First-principles data

crystal & space group & case & method & result & experiment \\
\hline
CaCoGe & Pnma & transition: Néel & r²SCAN disordered spins, mean field & Néel temperature in the mean-field approximation from disordered local moments 348 K & - \\
Ag1 Cl7 Sn1 & C2/m & - & r²SCAN+rVV10 & formation energy per atom -0.82 eV per atom & - \\
H1 La1 Mg1 Sn1 & P-6m2 & - & DFT-PBE & average volume per atom 21.4 Å^3/atom & - \\
ferrous sulphate (FeSO$_{4}$) & Cmcm & - & DFT-PBEsol & formation energy per atom -1.27 eV per atom & formation enthalpy = -932 kJ/mol, or -1.61 eV/atom (powder, 298.15 K, enthalpy of solution) \\
Ge2 Lu1 Ru3 & P6/mmm & - & DFT (r2SCAN) & total magnetic moment per atom 0.17 μB per atom & - \\
Mn1 Na1 Sb2 Zn1 & P3m1 & - & DFT (r2SCAN) & formation energy per atom -0.29 eV per atom & - \\
Co1 Ga5 Sc1 & P4/mmm & - & DFT (r2SCAN) & mass per unit volume 6.81 g/cm³; crystal binding energy relative to isolated atoms 3.71 eV per atom; total DOS at the Fermi energy 0.289 per eV per atom & - \\
Cu2ScSnSe4 & Pm & no spin & DFT (r2SCAN) & mass per unit volume 5.61 g/cm³; crystal binding energy relative to isolated atoms 3.92 eV per atom; total DOS at the Fermi energy 0.318 per eV per atom & - \\
Be3 Hf1 Ni2 & P6/mmm & no spin & DFT (r2SCAN) & average volume per atom 11.0 Å^3/atom & - \\
Pd5 Ti3 & P4/mmm & - & DFT (r2SCAN) & mass per unit volume 9.13 g/cm³; signed distance to the hull of all other phases (positive above) -3 meV per atom; crystal binding energy relative to isolated atoms 4.95 eV per atom; total DOS at the Fermi energy 0.57 per eV per atom & - \\
Zn4TlAs3 & R-3m & - & r²SCAN+rVV10 & G-modulus 27 GPa; Young's modulus (Y) 68 GPa & - \\
Er4 O9 Ra3 & R3 & - & DFT (r2SCAN) & average volume per atom 17.0 Å^3/atom & - \\
Cu1 Lu1 Te2 & P3m1 & - & r²SCAN+rVV10 & computed bandgap energy 0.83 eV & - \\
Ir1 Rh1 Si2 Y1 & P4/nmm & - & DFT-PBE & formation energy per atom -1.10 eV per atom & - \\
KWF7 & Fmm2 & - & hybrid DFT (HSE06) & computed bandgap energy 5.42 eV & - \\
ClO & P-1 & - & r²SCAN+D4 & average volume per atom 19.7 Å^3/atom & - \\
rubidium tetrafluoroaluminate (RbAlF$_{4}$) & P4/mmm & - & r²SCAN+rVV10 & compression modulus 69 GPa & - \\
C3 Ca1 Pt6 & P-6m2 & - & DFT (r2SCAN) & formation energy per atom 0.24 eV per atom & - \\
NaLiPb2F6 & P3 & - & hybrid DFT (HSE06) & computed bandgap energy 6.09 eV & - \\
I3 Mg1 Na1 & R-3 & - & DFT (r2SCAN) & average volume per atom 35.4 Å^3/atom & - \\
Li4ZnIrO6 & C2 & - & DFT (r2SCAN) & total magnetic moment per atom 0.00 μB per atom & - \\
Ac2 Hf1 S4 Se1 & Pmc2$_{1}$ & - & r²SCAN+rVV10 & average volume per atom 24.5 Å^3/atom & - \\
Al1 S6 Si2 Tl1 & P1 & - & r²SCAN+rVV10 & average volume per atom 22.4 Å^3/atom & - \\
Cs1 Fe1 Mo2 O8 & C2/m & - & a learned potential, harmonic, on a structure that the potential relaxed and DFT didn't & lowest zone-center optical phonon frequency (MLIP, imaginary shown as negative) 48 1/cm; ML-potential frequency of the top Gamma-point phonon excluding the LO shift 961 1/cm; phonon ω$_{min}$ over cell-doubling q (ML potential, < 0 if imaginary) -5 1/cm; upper limit of the phonon spectrum predicted by an ML potential 979 1/cm & - \\